Calculated properties

SevenNet-l3i5 (machine-learned potential) predicts that rhombohedral ordered TiS₁.₅Te₀.₅ (R-3m) has a shear modulus (VRH average) of 19.52 GPa, an aggregate Young's modulus Y (VRH) of 51.18 GPa, a C11 of 62.42 GPa, a C12 of 29.53 GPa, a C13 of 36.38 GPa and a C33 of 83.15 GPa.

DFT-PBEsol predicts that L12 LuAl₃ (Pm-3m) has an atomic volume of 18 Å^3/atom.

DFT-PBE gives chalcopyrite zinc tin diarsenide (I-42d) an enthalpy of formation of -0.2 eV per atom. Measurements on it find a formation enthalpy of -58.6 kJ/mol.

DFT-PBE gives rhombohedral lutetium gallium aluminum oxide (Lu₂GaAlO₆) (R3) a total (electronic + ionic) dielectric constant of 16.

DFT (LDA) predicts that trigonal Sn₃S₄Se₂ (P3m1) has an electron band mass of 0.30 mₑ.

DFT-PBEsol predicts that tetragonal intermetallic CoAgCu₆ (P4/mmm) (biaxial ε_∥ = -1%, (001) plane) has a magnetic moment of 0.1 μB per atom.

DFT-PBE predicts that rhombohedral Ta₅C₂N₃ (R-3m) has a density of states N(E) averaged over approximately E_F ± 0.2 eV of 0.387 states/eV per atom.

DFT-PBE gives orthorhombic tin lead telluride (SnPbTe₂) (Pmn2₁) (remark: doubtful: it includes the strain energy of another functional's geometry) an enthalpy of formation of -0.3 eV per atom.

WC gives Fe2CoNi (R3m) a magnetic moment of 1.8 μB per atom.

PET-MAD-S 1.6+D3(BJ) (machine-learned potential) gives monoclinic BiSbSeTe₂ (Cm) (biaxial ε_∥ = +2%, (001) plane) an atomic volume of 33 Å^3/atom.

rigid-ion Morse (force field) predicts that tetragonal strontium calcium zirconium oxide (SrCaZr₂O₆) (P4/mmm) has a B_0 of 184 GPa.

DFT-PBEsol gives tetragonal tin zinc sulfide (SnZnS₂) (P4/mmm) a density of states N(E) averaged over approximately E_F ± 0.4 eV of 0.299 states/eV per atom.

DFT-PBE gives WVO4 (Cmmm) (spins alternating (010) planes) a density ρ of 7.669 g/cm³ and a mean nearest-neighbour distance of 1.965 angstrom.

DFT-PBEsol gives rhombohedral zinc gold aluminum oxide (ZnAuAlO₄) (R3m) an enthalpy of formation of -1.4 eV per atom.

GW (G₀W₀@PBE) predicts that NbW2ReS8 (Pmm2) (+1.6% uniaxial strain along [001]) has a calculated E_g^dir of 1.751 eV.

DFT-r2SCAN predicts that trigonal Ga₂NAs (P3m1) (biaxial ε_∥ = +2.4%, (0001) plane) has a unit-cell edge length a of 3.687 angstrom, a c of 11.74 angstrom, a density ρ of 5.485 g/cm³, a mean nearest-neighbour distance of 2.126 angstrom, a shortest bond length from As to its first coordination sphere of 2.344 angstrom and a longest As–X distance (X = first-shell neighbor) of 2.465 angstrom.

PET-OMAD-S (machine-learned potential) predicts that Ga2Al4NP5 (P3m1) (remark: without LO-TO splitting) has an ω_max(Γ) of 694 cm^-1.

DFT-PBE gives cubic silver telluride (AgTe₃) (Im-3m) (uniaxially strained by -0.75% along [111]) (remark: doubtful) a density of states N(E) averaged over approximately E_F ± 0.2 eV of 0.415 states/eV per atom and a mean Fermi speed of 8.091 10⁵ m/s.

DFT-PBEsol gives PtPdNi2 (Cm) (no spin) a unit-cell edge length a of 8.830 angstrom, a lattice constant b of 2.675 angstrom, a c of 4.411 angstrom, a density ρ of 13.77 g/cm³ and a mean nearest-neighbour distance of 2.517 angstrom.

PET-OMat-S (machine-learned potential) gives orthorhombic potassium cobalt oxide (KCoO₂) (Cmme) (biaxial ε_∥ = +1%, (110) plane) a total energy per atom referenced to zero strain of 1.305 meV/atom and a mean in-plane normal stress in the tension-positive convention of 1.359 GPa.

PBEsol+D3(BJ) gives InGa2As3 (Imm2) an enthalpy of formation of -0.2 eV per atom.

DFT-r2SCAN gives δ-TiCu (uniaxially strained by +2.4% along [100]) an atomic volume of 14 Å^3/atom. When unstrained TiCu (P4/mmm) is measured, the volume is 14.08 Å³/atom (diffraction).

DFT-PBEsol gives WMoO6 (I4/mmm) an enthalpy of formation of -2.0 eV per atom.

rigid-ion Morse (force field) gives cubic Ni₄SiGeO₈ (F-43m) (biaxial ε_∥ = -4.5%, (001) plane) a total energy per atom referenced to zero strain of 45.65 meV/atom and a mean in-plane normal stress in the tension-positive convention of -18.14 GPa.